compound, symmetry, case, theory, remark, result, lab value
magnesium silicon phosphide, #33, -, DFT-PBEsol, -, formation enthalpy -0.4 eV atom⁻¹, -
BiAs3Se2Te4, -, "2D form, same cell size and shape as BiSb3Se2Te4", DFT-HSE06, doubtful, ionisation energy 5.7 eV, -
Al8Se5S3, #6, +1.6% biaxial strain parallel to (001), PBE+D3(BJ), -, computed lowest direct bandgap 1.094 eV, -
rock-salt magnesium sulphide, -, -1% biaxial strain parallel to (001), DFT (LDA), without LO-TO splitting, highest Γ-point phonon frequency 277 1/cm, unstrained MgS (Fm-3m): highest zone-centre phonon 240 cm⁻¹ (infrared spectroscopy)
KNa2AuO2, #107, -, DFT-PBEsol, -, "lowest optical-branch frequency at the BZ center (negative for an imaginary mode) 96.11 1/cm; ⟨ε∞⟩ 3.396; n_avg (long-wavelength limit, mean over directions) 1.843; optical anisotropy Δn (ne − no) 0.174", -
Sc3AlN4, #6, uniaxial [100] strain of +1%, DFT-PBE, -, average electron effective mass 0.65 mₑ, -
GaAl6Sb7, I-4m2, "+1% biaxial strain in the (001) plane, other dimensions held", DFT-PBEsol, -, average electron effective mass 0.11 mₑ, -
InGaNAs, #160, "+2% strain along the [0001] axis, no transverse cell relaxation", PW91, -, computed band gap Eg 0.0 eV, -